MACE-MPA-0+D3(BJ) (machine-learned potential) gives Zn3Te2S (No. 36) (remark: without LO-TO splitting) a highest optical phonon frequency at Γ of 291 cm-1.
DFT-r2SCAN predicts that strontiofluorite (strontium difluoride) (+0.5% equibiaxial strain in (110)) (remark: without LO-TO splitting) has a highest optical phonon frequency at Γ of 290 cm-1. Measurements on unstrained SrF2 (fluorite, Fm-3m) find a highest zone-centre phonon of 383 cm⁻¹ (300 K).
GFN1-xTB (tight binding) gives a free-standing 2D crystal of ordered W0.5Mo0.5S2 (+1.5% equibiaxial in-plane strain) (remark: without LO-TO splitting) a highest optical phonon frequency at Γ of 423 cm-1.
PET-OMAD-S (machine-learned potential) predicts that TaHfN (No. 157) (remark: without LO-TO splitting) has a highest optical phonon frequency at Γ of 569 cm-1.
PBEsol+D3(BJ) gives ordered In0.5Ga0.5Sb (No. 156) (remark: without LO-TO splitting) a highest optical phonon frequency at Γ of 219 cm-1.
DFT-PBEsol predicts that Al4PAs2Sb (No. 25) (with the lattice vectors of Ga4PAs2Sb) (remark: without LO-TO splitting) has a highest optical phonon frequency at Γ of 414 cm-1.
DFT-PBEsol gives Ti3Cu (Pm-3n) (remark: without LO-TO splitting) a highest optical phonon frequency at Γ of 305 cm-1.
PET-OMAD-S (machine-learned potential) gives trigonal tellurium (No. 152) (+0.75% equibiaxial strain in (10-10)) (remark: without LO-TO splitting) a highest optical phonon frequency at Γ of 126 cm-1. In the lab, unstrained Te (hexagonal (trigonal) tellurium, P3121) shows a highest zone-centre phonon of 141.1 cm⁻¹ (Raman).